Calculated properties

crystal	space group	system	experiment	method	remark	result
Ra2SeF2	#139	-	-	PBEsol	-	lowest optical-branch frequency at the BZ center (negative for an imaginary mode) 56.39 cm-1; ⟨ε_∞⟩ 4.191; mean long-wavelength refractive index 2.047; Δn (n_e − n_o) -0.159
TlAlPAs	#115	-	-	PET-OMAD-S (machine-learned potential)	-	compression modulus 62 GPa
BaCaZn	#129	-	-	vdW-DF3-opt2	-	computed bandgap 0.00 eV
Ba2InAlO5	#74	-	-	r²SCAN	-	⟨ε_∞⟩ 3.769; mean long-wavelength refractive index 1.941
3R-copper indium oxide	-	-	volume 13.60 Å³/atom (diffraction)	BEEF-vdW	-	mean atomic volume 14.5 Å^3/atom
HgMn4S2Te3	#160	-	-	MACE-MPA-0 (machine-learned potential)	not the ground state	mean atomic volume 29.4 Å^3/atom
Sr2LuSbO6	#12	-	-	r²SCAN	without LO-TO splitting	ω_max(Γ) 765 cm-1
Si2SeS3	C2	-	-	r²SCAN	doubtful	effective mass of electrons 0.50 mₑ
Ga4InAs5	I-4m2	-	-	r²SCAN	without LO-TO splitting	ω_max(Γ) 274 cm-1
PbSi2Ge2	#8	-	-	HSE06	doubtful	computed E_g^dir 0.313 eV
TaWMo2As4	Amm2	-	-	PET-OMat-S (machine-learned potential)	-	lowest optical-branch frequency at the BZ center (negative for an imaginary mode) 79.78 cm-1
CsHF	#12	under uniaxial strain of +0.75% in the [100] direction	-	HSE06+BSE	-	lowest direct exciton binding energy 1.323 eV; lowest optically allowed excitonic transition energy 6.008 eV; n at 589 nm including e–h interaction 1.564
Be2Zn3CdSe3STe2	#1	-	-	PET-MAD-S 1.6+D3(BJ) (machine-learned potential)	-	mean atomic volume 22.4 Å^3/atom
GaAl3N2P2	#156	under biaxial strain of +3% in the (0001) plane	-	MACE-MPA-0 (machine-learned potential)	-	elastic strain energy 13.89 meV/atom; ⟨σ_∥⟩ (tension positive) 4.555 GPa
Hf3ZrSe8	#12	-	-	PET-OMAD-S+D3(BJ) (machine-learned potential)	-	average κ_L at 300 K 2.289 W/m·K; κ_l,avg (300 K, no isotope scattering) 2.309 W/m·K
In3Ga5P2As6	#160	P = 3 GPa	-	HSE06	-	mean atomic volume 23.4 Å^3/atom
SrGaAlS4	#125	-	-	PET-MAD-S 1.6 (machine-learned potential)	-	mean atomic volume 23.8 Å^3/atom
Si2S3O	#5	under biaxial strain of +1% in the (010) plane	-	r²SCAN	-	elastic strain energy 1.168 meV/atom; ⟨σ_∥⟩ (tension positive) 0.896 GPa
trigonal lithium niobate	-	under biaxial strain of +0.5% in the (0001) plane	unstrained LiNbO3 (R3c): thermal conductivity 4.18 W/(m K), thermal conductivity 4.5 W/(m K) (single crystal, in the basal plane, 300 K), thermal conductivity 4.4 W/(m K) (single crystal, along c, 300 K)	PBEsol	-	lowest optical-branch frequency at the BZ center (negative for an imaginary mode) 146.1 cm-1; average κ_L at 300 K 3.780 W/m·K; lattice thermal conductivity κ_⊥ (normal to c) at 300 K 3.400 W/m·K; phonon thermal conductivity along the c-axis at 300 K 4.540 W/m·K; κ_l,avg (300 K, no isotope scattering) 3.784 W/m·K
AgMgAlTe3	#8	-	-	optB86b-vdW	doubtful: it includes the strain energy of another functional's geometry	enthalpy of formation -0.47 eV per atom
B2 CoZr	#221	-	-	HSE06	not the ground state	magnetic moment 0.50 Bohr magnetons per atom
NaBaSrO6I	#216	-	-	MACE-MPA-0 (machine-learned potential)	-	mean atomic volume 14.5 Å^3/atom
BaLa2Ga3	P4/mmm	-	-	PBEsol	-	lowest optical-branch frequency at the BZ center (negative for an imaginary mode) 54.00 cm-1
Ga5N4P	#160	-	-	r2SCAN+SOC	-	enthalpy of formation -0.44 eV per atom
Hf3TiC4	Pmmm	-	-	PET-OMAD-S (machine-learned potential)	-	G_VRH 162.3 GPa; Hill-averaged Young's modulus 395.4 GPa; Poisson's ratio (Hill) 0.218; longitudinal acoustic velocity (polycrystalline average) 6.345 km s⁻¹; polycrystalline transverse sound velocity 3.809 km s⁻¹; Debye characteristic temperature from elastic data 552.3 K
Pt5AgP	#123	-	-	HSE06	-	computed bandgap 0.00 eV
Ti2Nb2SeS	#74	[010], [001] shear strain component = +3.38%	-	r2SCAN+D3(BJ)	-	computed bandgap 0.00 eV
Cd3S2Se	#15	-	-	TM	doubtful: it includes the strain energy of another functional's geometry	enthalpy of formation -0.57 eV per atom
NiCu5	#10	-	-	optB86b-vdW	-	mean density of states in a window of roughly ±0.2 eV centred on E_F 0.421 states/eV per atom
InGa2AlSb4	#38	-	-	r²SCAN	-	maximum first-shell bond length around aluminum 2.709 angstrom
Sr2Bi2O7	#74	under biaxial strain of -0.5% in the (010) plane	-	HSE06	-	a-axis lattice constant 7.735 angstrom; lattice constant b 10.83 angstrom; lattice parameter c 7.832 angstrom; calculated density 7.141 g/cm3; mean NN distance 2.137 angstrom; shortest Sr–X distance (X in the first shell) 2.389 angstrom
Zr3SiS	Cmcm	-	-	HSE06	-	lowest optical-branch frequency at the BZ center (negative for an imaginary mode) 106.8 cm-1